When Ti in Fm-3m is calculated with MEAM (force field), the volume is 17.6 Å³/atom. In experiments on Ti (P63/mmc), the volume is 17.66 Å³/atom (diffraction).
When TiNbO4 in I-4m2 is calculated with DFT-PBEsol, the volume is 12.1 Å³/atom.